DFT-PBEsol gives SnPbSeTe (space group P4/mmm) (-2% biaxial strain in the (001) plane) an E_strain of 11.75 meV atom⁻¹ and an average in-plane normal stress (+ tensile, − compressive) of -3.184 GPa. PBE0@PBE gives Sb2Se3 (space group Pnma) (remark: doubtful: the k-points may have missed a band edge, or a crossing of bands) a theoretical energy band gap of 1.9 eV. As measured, it has a band gap of 1.15 eV. DFT (r2SCAN) gives ordered Sn0.5Si0.125Ge0.375 (space group P3m1) (+1.5% biaxial strain in the (0001) plane) a theoretical energy band gap of 0.0 eV. EAM (force field) predicts that Ag2Ni (space group Immm) has a G_VRH of 37.91 GPa, a Young's modulus E in the Hill approximation of 102.8 GPa, a ν (Hill average) of 0.356, a longitudinal acoustic velocity (polycrystalline average) of 4.153 km/s, a S-wave velocity of the polycrystalline material of 1.962 km/s and a θ_D from elastic constants of 264.1 K. DFT-PBE gives hcp Rb (space group P63/mmc) (remark: without LO-TO splitting) a maximum zone-center phonon frequency (no LO-TO splitting) of 46 cm⁻¹. MACE-MPA-0 (machine-learned potential) gives FeMn3P4 (space group Pm) (-0.75% biaxial strain in the (010) plane) an E_strain of 1.871 meV atom⁻¹ and an average in-plane normal stress (+ tensile, − compressive) of -3.515 GPa. PBE+D4 predicts that YbC6 (space group P63/mmc) has an average volume per atom of 10 Å3/atom. PET-OMAD-S (machine-learned potential) gives Zn4Ca3P4 (space group Immm) a lowest optical-branch frequency at the BZ center (negative for an imaginary mode) of -58.48 cm⁻¹. PET-OMat-S+D3(BJ) (machine-learned potential) predicts that magnesium bismuthide (Mg3Bi2) (space group P-3m1) (on the lattice of Mg3Sb2) has a bulk modulus B_0 of 59 GPa. In experiments on unstrained Mg3Bi2 (trigonal CaAl2Si2-type, P-3m1), the bulk modulus is 37 GPa (300 K, equation of state fit to powder XRD). DFT-PBE predicts that Hf2V2CN3 (space group C2/m) (+3% biaxial strain in the (100) plane) has an average volume per atom of 11 Å3/atom. DFT (r2SCAN) predicts that ordered W0.75Mo0.25TiSi2 (space group Pm) (+1.6% biaxial strain in the (010) plane) has a cell length a of 6.142 Å, a cell length b of 3.848 Å, a lattice parameter c of 9.832 Å, a density of 7.599 g/cm3, an average nearest-neighbour interatomic distance of 2.499 Å and a minimum first-shell coordination distance d_min of W of 2.512 Å. DFT (r2SCAN) gives MnScBa3O6 (space group C2/c) a magnetic moment per atom of 0.4 μB per atom. DFT-PBE predicts that Mg2SrAs2 (space group P-3m1) has a static dielectric constant κ of 15. DFT (LDA) gives Rh3OsB8 (space group Amm2) a density of 9.124 g/cm3, an average nearest-neighbour interatomic distance of 1.901 Å, a cell length a of 4.612 Å, a cell length b of 5.794 Å, a lattice parameter c of 7.975 Å and an average nearest-neighbor distance at the 8-coordinate Rh site of 2.186 Å. r2SCAN+rVV10 gives Ga3P2As (space group P3m1) a theoretical lowest direct bandgap of 1.720 eV. DFT-PBEsol predicts that a two-dimensional structure of PbSn3O4 (-0.8% uniaxial strain in its plane, at right angles to a shortest lattice vector) has an E_strain of 0.542 meV atom⁻¹ and a uniaxial stress (tension positive) of -0.594 N/m. DFT-PBE gives Nb3Mo3PtAl (space group R3) (+1% uniaxial strain along [0001]) an average volume per atom of 16 Å3/atom. PET-MAD-S 1.6 (machine-learned potential) predicts that K6CSe (space group P-6m2) has a formation energy of 0.1 eV atom⁻¹. DFT-PBE predicts that MnNi4Ge3 (space group I4/mmm) (on the lattice of Ni4MnCu3) has an average DOS within approximately ±0.2 eV of the Fermi level of 0.834 states/eV per atom, a spin polarization near the Fermi level of -27.85 % and a maximum site-projected spin moment of 2.665 Bohr magnetons. PET-MAD-S 1.6 (machine-learned potential) gives ReWO6 (space group P4/mmm) (at 6 GPa) an average volume per atom of 13 Å3/atom. DFT (LDA) predicts that Ni6PtMn (space group Pmm2) has an average DOS within approximately ±0.2 eV of the Fermi level of 1.480 states/eV per atom, a spin polarization near the Fermi level of -46.08 % and a maximum site-projected spin moment of 3.208 Bohr magnetons. DFT-PBEsol predicts that Ti8Si5Ge3 (space group P2/m) (+1.5% biaxial strain in the (001) plane) has a cell length a of 4.391 Å, a cell length b of 3.670 Å, a lattice parameter c of 14.89 Å, a density of 5.152 g/cm3, an average nearest-neighbour interatomic distance of 2.603 Å and a minimum first-shell coordination distance d_min of Ti of 2.576 Å. DFT-PBE predicts that NaCl-type tin arsenide has a formation energy of -0.1 eV atom⁻¹. DFT-PBE predicts that Hf3CrC2N2 (space group P4mm) (-1% biaxial strain in the (001) plane) has a cell length a of 3.186 Å, a lattice parameter c of 9.010 Å, a density of 11.61 g/cm3, an average nearest-neighbour interatomic distance of 2.167 Å, a minimum first-shell coordination distance d_min of C of 2.099 Å and a first-shell C bond distance (max.) of 2.425 Å. MACE-MPA-0 (machine-learned potential) predicts that copper chromium disulfide (CuCrS2) (space group R-3m) (-1% uniaxial strain along [0001]) has an E_strain of 1.275 meV atom⁻¹ and a uniaxial stress (+ tensile, − compressive) of -2.179 GPa. rev-vdW-DF2 gives PbZnO2 (space group P4mm) a cell length a of 3.988 Å, a lattice parameter c of 12.86 Å, a density of 7.416 g/cm3 and an average nearest-neighbour interatomic distance of 2.153 Å. r2SCAN+rVV10 gives 2H-copper indium oxide (space group P63/mmc) (-2.4% biaxial strain in the (0001) plane) an E_strain of 10.45 meV atom⁻¹ and an average in-plane normal stress (+ tensile, − compressive) of -5.322 GPa. BLYP gives L12 Co3Ta (space group Pm-3m) an average volume per atom of 13 Å3/atom. Experimentally, it has a volume of 12.36 Å³/atom (diffraction). DFT-PBEsol gives Al2LuLaO6 (space group R32) (+1% uniaxial strain along [0001]) an electron band mass of 1.59 m_e. HSEsol gives AuIn2Cl3 (space group P-3m1) a theoretical lowest direct bandgap of 1.847 eV. DFT-PBEsol predicts that Sn2GeS3 (space group P-3m1) (remark: doubtful: it includes the strain energy of another functional's geometry) has a formation energy of -0.4 eV atom⁻¹. DFT (r2SCAN) gives HfZnNa2O4 (space group C2/m) a theoretical energy band gap of 3.6 eV.